Computed values

Compound & Symmetry & Functional & Remark & Highest-frequency Γ mode without LO–TO splitting [cm^-1] & experiment \\
\hline
rhombohedral B2 Ca1 Ge2 O6 & R$\bar{3}$, #148 & HSE & without LO-TO splitting & 1256 & - \\
rhombohedral C2 Mn1 O6 Sr1 & R$\bar{3}$, #148 & r2SCAN+U & without LO-TO splitting & 1430 & - \\
KBa7Fe2Ti3Nb3O24 & R3m & PBEsol+U & without LO-TO splitting & 791 & - \\
orthorhombic Br1 O2 Pa1 & Cmcm, #63 & r²SCAN & without LO-TO splitting & 584 & - \\
KCaCdAlS4 & Pc & r²SCAN & without LO-TO splitting & 475 & - \\
monoclinic O8 Sn1 Ti3 & C2/m, #12 & B3LYP & without LO-TO splitting & 782 & - \\
dolomite-type barium titanium borate & R$\bar{3}$, #148 & r2SCANh & without LO-TO splitting & 1250 & - \\
orthorhombic tungsten(VI) oxide & P2$_{1}$2$_{1}$2$_{1}$, #19 & r²SCAN & without LO-TO splitting & 1076 & - \\
tetragonal Cs4 O9 Re2 & P4/n, #85 & r2SCAN0 & without LO-TO splitting & 1052 & - \\
orthorhombic Al3 Ge1 N5 Zn1 & P222$_{1}$, #17 & r²SCAN & without LO-TO splitting & 870 & - \\
MgSiN2 & P41212 & r²SCAN & without LO-TO splitting & 977 & MgSiN2 (wurtzite-derived orthorhombic, Pna21): highest zone-centre phonon 1026 cm⁻¹ (powder, Raman) \\
rhombohedral lanthanum tungsten nitride & R3c, #161 & r2SCANh & without LO-TO splitting & 1005 & - \\
orthorhombic Cd1 K2 Se2 Si1 Te2 & Fmm2, #42 & r2SCANh & without LO-TO splitting & 403 & - \\
orthorhombic calcium silicon nitride & Pna2$_{1}$, #33 & r²SCAN & without LO-TO splitting & 997 & - \\
orthorhombic bismuth tantalate & - & r2SCANh & without LO-TO splitting & 918 & - \\
orthorhombic Ge3 Li1 N4 & Pbca, #61 & r2SCAN+rVV10 & without LO-TO splitting & 962 & - \\